DFT results

Fe5Co6Ga (Immm, No. 71) was studied in DFT-r2SCAN, where its volume equals 11.5 Å³ per atom.
Within MS0, BiTaO4 (I41/amd) is found to have a volume of 15.8 Å³ per atom. In the lab, BiTaO4 (Pnna) shows a volume of 13.72 Å³/atom (diffraction).
Within MACE-MPA-0 (machine-learned potential), Pb4CdS4Te (I4/m) (-0.5% uniaxial strain along [100]) is found to have a volume of 27.9 Å³ per atom.
Sb2Se2Te (R-3m, No. 166) (at 1 GPa) was studied in rVV10, where its volume equals 29.3 Å³ per atom. Experimentally, Sb2Se2Te (R3m) at ambient pressure has a volume of 28.79 Å³/atom (diffraction).